DFT-r2SCAN predicts that WAlO4 in P2_1/c has a DOS within ~0.4 eV of E_F of 0.458 states/eV per atom.

r2SCANh gives Mg3Ga2O6 in R3m a computed energy gap of 4.06 eV.

LAK gives MgY2Rh in P4/mmm (remark: doubtful) an average v_F of 3.972 10⁵ m/s.

DFT-r2SCAN predicts that TiCu2 in P6/mmm has a C13 of 83.37 GPa, a C33 of 240.1 GPa, a C44 of 41.27 GPa, a ν_H of 0.316, a v_L (polycrystal) of 5.580 km s⁻¹ and an aggregate shear-wave velocity V_S of 2.896 km s⁻¹.

SevenNet-l3i5 (machine-learned potential) predicts that Hf4SeS in Amm2 has a V/N of 20.3 Å³/atom.

LAK gives La7Tl in Fm-3m a DOS within ~0.2 eV of E_F of 1.340 states/eV per atom.

mTASK gives ScGe2TaO8 in I-4m2 an average electron effective mass of 1.82 m_0.

DFT-r2SCAN gives YPd4Ag in F-43m a DOS within ~0.2 eV of E_F of 0.759 states/eV per atom, a direction-averaged Drude plasma frequency of 4.480 eV and an orientationally averaged ρλ figure of merit of 11.78 10⁻¹⁶ Ω m².

DFT-HSE06 gives InGaN2 in R-3m (ε_biax = +1.6% in the (10-10) plane, all other strains zero) a computed smallest valence-to-conduction band gap at the same k-point of 1.591 eV. Measurements on In0.5Ga0.5N (alloy, wurtzite, P63mc) find a band gap of 1.75 eV (film, 295 K, optical absorption).

optB88-vdW gives Ag2CdHfS2Te2 in Fmm2 a direction-averaged hole mass m_h (harmonic mean) of 0.587 m_0.

HSE12 gives ZnMoN2 in P6_3/mmc (biaxial ε_∥ = +0.5%, (0001) plane) a computed energy gap of 1.22 eV.

DFT-r2SCAN gives MgCrCl6 in R-3 a V/N of 21.4 Å³/atom.

DFT-HSE06 gives half-Heusler MgPdSb in F-43m (remark: doubtful: it includes the strain energy of another functional's geometry) a formation energy from the elements of -0.77 eV/atom.

LAK predicts that MgAgNiAl in F-43m has a DOS within ~0.2 eV of E_F of 0.375 states/eV per atom and an average v_F of 8.697 10⁵ m/s.

WC predicts that rock-salt sodium fluoride has a computed energy gap of 6.22 eV. Experimentally, it has a band gap of 11.5 eV.

DFT-PBEsol predicts that lithium magnesium borate in P-1 has an aggregate shear-wave velocity V_S of 4.305 km s⁻¹ and a θ_D from elastic constants of 673.7 K.

PBEsol on HSE06 bands with spin–orbit coupling predicts that aluminum phosphide in P4_2/mnm has an electron mobility (directional average, 300 K) of 415.3 cm²/Vs, an in-plane (basal) electron mobility at 300 K of 417.8 cm²/Vs, a 300 K electron mobility along the crystallographic c-axis of 410.3 cm²/Vs, an electron mobility (strain-plane average, 300 K) of 414.1 cm²/Vs, an electron mobility μ_e normal to the strain plane at 300 K of 417.8 cm²/Vs and a p-type carrier mobility at 300 K (orientational average) of 129.7 cm²/Vs. In experiments on AlP (sphalerite), the electron mobility is 80 cm²/(V s) (298 K). In experiments on AlP (zincblende, F-43m), the electron mobility is 80 cm²/(V s) (300 K, high purity).

PET-OMat-S (machine-learned potential) predicts that SnGe2N4 in Imma (biaxial ε_∥ = +1%, (010) plane) has a Tr(κ_L)/3 at 300 K of 18.00 W/m-K and a lattice thermal conductivity (κ_xx + κ_yy + κ_zz)/3 at 300 K with one isotope per element of 18.72 W/m-K.

DFT-r2SCAN gives Ta2VSi2 in P4/mbm a formation energy from the elements of -0.59 eV/atom.

DFT-HSE06 predicts that In3AlN4 in R3m has a computed smallest valence-to-conduction band gap at the same k-point of 1.124 eV.

DFT-r2SCAN predicts that La4PAsSb2 in P2/m ([001] axis strained uniaxially by +1%) has a maximum distance from As to its first-shell neighbors of 3.123 angstrom and a mean strain normal to the load axis of -0.283 %.

DFT-PBEsol gives MgMnTeO6 in P312 (remark: not the ground state; without LO-TO splitting) a highest Γ-point phonon frequency of 670 1/cm.

HSEsol predicts that half-Heusler ScAuSn has a computed smallest valence-to-conduction band gap at the same k-point of 1.720 eV.

optPBE-vdW predicts that Ta2Nb2C3 in R3m has a formation energy from the elements of -0.61 eV/atom.

DFT-r2SCAN gives lead sulfide in P2_1/m (at 1.5 GPa) (remark: doubtful) an ε_∞ (isotropic average) of 9.230 and a static refractive index n(0) averaged over directions of 3.038. In experiments on PbS (Fm-3m) at ambient pressure, the refractive index is 4 (at 1000 nm). In experiments on PbS (NaCl type, Fm-3m) at ambient pressure, the electronic permittivity is 17.2 (300 K).

DFT-r2SCAN gives CaLaAlSi in Amm2 a V/N of 26.9 Å³/atom.

r2SCAN+SOC predicts that HfZr2BC in C2/c has a DOS within ~0.4 eV of E_F of 0.448 states/eV per atom and a formation energy referenced to the Immm phases of HfZr2C2 and HfZr2B2 of -4.933 meV per atom.

DD-RSH-CAM predicts that LuAlO3 in R3c has a computed energy gap of 8.57 eV.

rev-vdW-DF2 predicts that Zn3SSeTe in Imm2 has an average electron effective mass of 0.09 m_0.

DFT (LDA) gives SrZn2As2 in P-3m1 a computed energy gap of 0.32 eV.

DFT-PBEsol gives Si2Ge3C in Imm2 a DOS within ~0.4 eV of E_F of 0.063 states/eV per atom, a Voigt–Reuss–Hill shear modulus of 69.27 GPa, a VRH Young's modulus of 168.8 GPa, a highest Γ-point phonon frequency of the simulation cell of 644.2 1/cm, a formation energy referenced to the Imm2 phases of Si5C and Ge5C of 71.91 meV per atom and a ν_H of 0.218.

MACE-MPA-0 (machine-learned potential) gives SrAg2Sn3 in P6/mmm a V/N of 27.1 Å³/atom.